Calculated properties

## trigonal LiCuIBr (space group P3m1)
PBE+U+SOC results
shear modulus (VRH average): 8.94 GPa
aggregate Young's modulus Y (VRH): 23.83 GPa
C11: 41.65 GPa
C12: 21.54 GPa
C13: 13.87 GPa

## Ga5P2As2Sb (space group Cm), -4.5% biaxial strain in the (001) plane
MACE-MPA-0 (machine-learned potential) results
strain energy: 34.61 meV/atom
average of the two in-plane principal stresses (tension taken as positive): -5.359 GPa

## hexagonal Na2Pd3Ni3Ge4 (sodium palladium nickel germanide) (space group P6/mmm), uniaxial [0001] strain of -1%
PBE results
mean strain normal to the load axis: 0.528 %

## GeSe (germanium selenide), 2D form, -1.6% in-plane uniaxial strain perpendicular to the shortest lattice vector
HSE06@PBE results
remark: doubtful
conduction band minimum below the vacuum level: 3.6 eV

## rhombohedral GeTiCSn (space group R3m)
LDA results
density of states within about 0.2 eV of the Fermi energy: 0.593 states/eV per atom
mean Fermi velocity ⟨vF⟩: 4.722 10⁵ m/s

## InGa3Se4 (space group P3m1)
PBE+D3(BJ) results
ΔEf: -0.5 eV atom⁻¹

## trigonal MoHfP2 (molybdenum hafnium phosphide) (space group P-3m1), uniaxial [11-20] strain of +1.2%
optB88-vdW results
density of states within about 0.2 eV of the Fermi energy: 0.455 states/eV per atom
strain energy: 1.363 meV/atom
uniaxial stress σ (positive in tension): 2.040 GPa

## cubic ordered Si0.875Ge0.125 (space group P-43m)
GFN1-xTB (tight binding) results
Vickers hardness (empirical model): 6.698 GPa
polycrystalline longitudinal sound velocity: 7.501 km s⁻¹
S-wave velocity of the polycrystalline material: 4.205 km s⁻¹
Debye temperature from elastic constants: 495.2 K

## Al2NP (space group P3m1)
PBEsol results
C44: 48.91 GPa

## orthorhombic Al3PSb2 (space group Imm2)
PET-OMat-S (machine-learned potential) results
atomic volume: 27 Å3/atom

## monoclinic NbTi3O8 (niobium titanium oxide) (space group C2/m), +2.4% (001) biaxial strain
PET-OMat-S (machine-learned potential) results
strain energy: 10.95 meV/atom
average of the two in-plane principal stresses (tension taken as positive): 6.677 GPa

## rhombohedral CaTiO3 (calcium titanate) (space group R3m)
HSE06 results
calculated band-gap energy: 3.9 eV
experiment: CaTiO3 (perovskite, Pnma): band gap = 3.49 eV (commercial sample)

## cubic barium fluoride (space group Fm-3m)
rev-vdW-DF2 results
remark: doubtful; without LO-TO splitting
highest Γ-point phonon frequency: 270 cm⁻¹
experiment: highest zone-centre phonon = 240.9 cm⁻¹ (fluorite, single crystal, 300 K, Raman spectroscopy)

## orthorhombic VTi3Si4 (vanadium titanium silicide) (space group Pmmm), +0.5% (001) biaxial strain
PBEsol results
calculated band-gap energy: 0.0 eV

## trigonal RuCoNiSi6 (ruthenium cobalt nickel silicide) (space group P3m1), uniaxial [11-20] strain of +2%
PBE results
density of states within about 0.2 eV of the Fermi energy: 0.374 states/eV per atom
strain energy: 2.380 meV/atom
uniaxial stress σ (positive in tension): 2.947 GPa

## hexagonal MoSeTe (space group P-6m2)
PBE+D3(BJ) results
bulk modulus B: 51 GPa